crystal & space group & system & theory & PBEsol equilibrium volume [A^3/atom] & E$_{f}$ (PBEsol) [eV atom⁻¹] & experiment \\
\hline
monoclinic Ag$_{2}$TeO$_{3}$ & P2$_{1}$/c & compare: mixture & GGA-PBEsol & 14.67 & -0.541 & volume 15.13 Å³/atom (diffraction) \\